We ran PBEsol on GaBP2 [P3m1] and found that its calculated band gap is 0.24 eV.

When CrN [I4/mmm] (in the MoN lattice) is calculated with PBE+D3(BJ) (remark: doubtful), the calculated band gap is 0.00 eV.

We ran HSEsol on WZrS4 [P-6m2] and found that its calculated band gap is 0.00 eV.

We ran PBEsol on FeCr2Se4 [C2/m] ((010) in-plane biaxial strain of +1.5%) and found that its calculated band gap is 0.00 eV.

We ran PBEsol on SnMgO2 [P4mm] and found that its calculated band gap is 1.40 eV.

We ran rev-vdW-DF2 on GeSb2SeTe3 [R3m] (uniaxially strained by -2.25% along [11-20]) (remark: doubtful: the gap is so narrow that the bands may be crossed or inverted) and found that its calculated band gap is 0.09 eV.

We ran PBEsol on ordered Hf0.25Ti0.75O2 [C2/m] and found that its calculated band gap is 1.84 eV.

When β-Ag2HgI4 ((001) in-plane biaxial strain of +1.2%) is calculated with HSE06@PBE, the calculated band gap is 2.17 eV. When Ag2HgI4 (I-4) is measured, the band gap is 2.45 eV (nanostructure, diffuse reflectance).